DFT results

At the HISS level, SrMgAl4 [P6/mmm] (+1% uniaxial strain along [11-20]) shows a density of states within about 0.2 eV of the Fermi level of 0.378 states/eV per atom.

According to PBE0-1/3+SOC, Pt3ScLu2Li3Ge3 [Imm2, #44] has a calculated smallest direct gap of 2.218 eV.

According to PBE0, FeKO6Cl [P312, #149] has a calculated band gap of 3.89 eV.

In experiments on unstrained SrO (Fm-3m), the highest zone-centre phonon is 224 cm⁻¹. According to PBEsol, NaCl-type SrO ((110) biaxial strain, ε = +2.4%) (remark: without LO-TO splitting) has a highest zone-center phonon of 201 cm⁻¹.